According to DSH, Rb2HOBr in P21/m, no. 11 ([001] axis strained uniaxially by +1%) has a calculated band gap of 7.5 eV. At the HSE06 level, SrCa5O6 in C2/m, no. 12 (-1.5% biaxial strain parallel to (001), zero out-of-plane strain) shows a calculated band gap of 5.2 eV. According to r²SCAN, Ti2RuMoC4 in P2/m, no. 10 has a calculated band gap of 0.0 eV. At the HSE06 level, K2BaTa2O7 in I4/mmm shows a calculated band gap of 3.6 eV. According to HSE06, MgZr3 in Cmcm, no. 63 has a calculated band gap of 0.0 eV. At the HSE06 level, MgZnZrTiN4 in P2/m, no. 10 shows a calculated band gap of 1.8 eV. At the rVV10 level, AgCu2Sn2 in P-6m2, no. 187 (lattice fixed to that of PdCu2Sn2) shows a calculated band gap of 0.0 eV. At the HISS level, Hf2PdSb3 in P-4m2, no. 115 shows a calculated band gap of 0.0 eV. At the PBEsol level, ordered Ga0.2Al0.8N in I4/m, no. 87 ([001] axis strained uniaxially by +0.5%) shows a calculated band gap of 3.3 eV. At the vdW-DF3-opt1 level, antifluorite Mg2C (+3% biaxial strain parallel to (001), zero out-of-plane strain) shows a calculated band gap of 0.6 eV. At the r²SCAN level, VW2C2 in Immm, no. 71 shows a calculated band gap of 0.0 eV. At the PBEsol level, LaYMo2N6 in Pm (-1.2% uniaxial strain along [001]) shows a calculated band gap of 1.2 eV. At the optB88-vdW level, CsCl2 in I4/mmm, no. 139 (-1.5% [100] uniaxial strain, lateral dimensions fixed) shows a calculated band gap of 1.9 eV. According to HSE06, CaCu4P2 in R-3m, no. 166 (+1% biaxial strain parallel to (0001), zero out-of-plane strain) has a calculated band gap of 0.0 eV. At the r2SCAN0 level, RbKNaP in P63mc, no. 186 shows a calculated band gap of 1.7 eV. According to PBEsol, Ti4C2SbTe in P-6m2, no. 187 has a calculated band gap of 0.0 eV. According to HSE06, MgZnTe2 in R3m has a calculated band gap of 2.3 eV. At the M06-HF level, YZnAsO in P4/nmm, no. 129 (lattice fixed to that of YZnPO) shows a calculated band gap of 6.2 eV. In the lab, unstrained YZnAsO (P4/nmm) shows a band gap of 1.9 eV (optical). According to HSE06, CaV2O6 in C2/m, no. 12 ((001) plane strained biaxially by -1.5%) has a calculated band gap of 4.5 eV. According to HSE06, Mg3Zn4Se7 in R3m, no. 160 has a calculated band gap of 2.6 eV. At the HSE12 level, L12 Ni3Sn ((001) plane strained biaxially by +1.5%) shows a calculated band gap of 0.0 eV. Measurements on unstrained Ni3Sn (P63/mmc) find a band gap of 0 eV (metallic, no gap). At the HLE16 level, CaYAsS in R3m, no. 160 shows a calculated band gap of 1.1 eV. At the HSE06 level, NaIrS2 in R3m shows a calculated band gap of 2.0 eV. According to RS-DDH, Zn3MoO6 in R3 (-2% biaxial strain in the (0001) plane) has a calculated band gap of 3.3 eV.